IrZn2 intermetallic [P-62m, hexagonal] was studied in r2SCAN meta-GGA, where its cell volume per atom equals 14.3 Å3/atom.
WRu2Zn intermetallic [P4/mmm, tetragonal] was studied in vdW-DF3-opt1, where its cell volume per atom equals 14.0 Å3/atom.
Within DFT (PBEsol), La2Br4ICl [Amm2, orthorhombic] is found to have a cell volume per atom of 32.2 Å3/atom.
InAsO4 [I4_1/a, tetragonal] was studied in HSE06 hybrid DFT, where its cell volume per atom equals 10.9 Å3/atom.
Within WC, CsRbAu2Cl2F4 [Cm, monoclinic] is found to have a cell volume per atom of 23.2 Å3/atom.
D019 MoCo3 [P6_3/mmc, hexagonal] was studied in EAM (force field), where its cell volume per atom equals 12.2 Å3/atom. As measured, it has a volume of 11.69 Å³/atom (diffraction).
Within PET-OMat-S (machine-learned potential), Li2RbPSe3S [Cm, monoclinic] is found to have a cell volume per atom of 25.8 Å3/atom.
Within TM, Hf2N [P-3m1] is found to have a cell volume per atom of 15.3 Å3/atom.
Within SCAN+rVV10, Ti2SnS5Se [P3m1, trigonal] is found to have a cell volume per atom of 21.2 Å3/atom.
IrAsO4 [I41md] was studied in vdW-DF-cx, where its cell volume per atom equals 10.9 Å3/atom.
Within PET-OMAD-S (machine-learned potential), lutetium copper germanide (LuCuGe) [P6_3mc, hexagonal] is found to have a cell volume per atom of 17.3 Å3/atom.
Within r2SCAN meta-GGA, Zr3CuAu5Al3 [Imm2] is found to have a cell volume per atom of 17.5 Å3/atom.
Within r²SCAN+D3(BJ), Hg3ZnS2Te2 [Pmm2, orthorhombic] ((001) biaxial strain, ε = +2.4%) is found to have a cell volume per atom of 28.5 Å3/atom.
Sn3As2S6 [P-3] was studied in PET-OMat-S (machine-learned potential), where its cell volume per atom equals 26.1 Å3/atom.
Within DFT (PBEsol), CuPt-type In0.5Al0.5P (uniaxial strain ε = -1% along [0001]) is found to have a cell volume per atom of 22.6 Å3/atom.
Within DFT (PBEsol), strontium silver lead germanide (SrAg2PbGe) [Imm2, orthorhombic] is found to have a cell volume per atom of 23.6 Å3/atom.